Crystal & Space group & Case & experiment & Theory & Remark & Result \\
\hline
Hf3Al3N & Fd-3m & (111) surface & - & RPBE & - & RPBE adsorption energy of CO -1.86 eV \\
cubic Gd$_3$MgO (100) & Pm$\bar{3}$m, no. 221 & - & - & r2SCAN meta-GGA & on the Gd2O side of (100), next to Gd & r2SCAN activation energy for dissociation of adsorbed H$_2$ 0.15 eV; DFT-r2SCAN energy of side-by-side H$_2$ dissociation products -1.34 eV; r2SCAN transition-state energy for H$_2$ dissociation -0.05 eV \\
monoclinic lanthanum tungsten nitride & C2/c, no. 15 & - & LaWN3 (R3c): band gap = 1.2 eV (powder) & HSE06 hybrid DFT & - & calculated E$_{gap}$ 3.41 eV \\
orthorhombic Li$_2$In & Cmcm, no. 63 & - & - & r2SCAN meta-GGA & - & calculated E$_{gap}$ 0.00 eV \\
BaCaGa4O8 & Imm2 & - & - & HSE06 hybrid DFT & - & calculated E$_{gap}$ 4.92 eV \\
triclinic CuZr$_3$(P$_2$O$_7$)$_4$ & P1, no. 1 & - & - & HSE06 hybrid DFT & - & calculated E$_{gap}$ 0.77 eV \\
α-CoSn$_3$ & - & - & - & r2SCAN meta-GGA & - & magnetic moment per atom 0.00 μ_B/atom \\
Mn3Ge & Cmcm & - & - & r2SCAN meta-GGA & - & formation energy from the elements -0.12 eV per atom \\
tetragonal Sr$_2$AlO$_3$Br & P4/nmm, no. 129 & - & - & r2SCAN+U ΔSCF, scaled to measurement & - & est. first 4f-to-5d transition energy of Ce(III) in absorption 3.35 eV \\
cubic V$_6$IrGa (211) & Pm$\bar{3}$, no. 200 & - & - & r2SCAN meta-GGA & - & surface energy σ 2.92 J m-2 \\
monoclinic La$_3$Mg$_3$Ru$_2$ & C2/m, no. 12 & - & - & r2SCAN+rVV10 & - & elastic shear modulus 22 GPa; Young's modulus of elasticity 57 GPa \\
rhombohedral Zr$_3$N & R$\bar{3}$c, no. 167 & dilute Sr dopant & - & r2SCAN meta-GGA & - & Sr solution enthalpy 2.85 eV; E$_{sol}$(Sr) at the solubility limit 2.85 eV; change in crystal volume on incorporating a single strontium impurity 9.2 Å^3 \\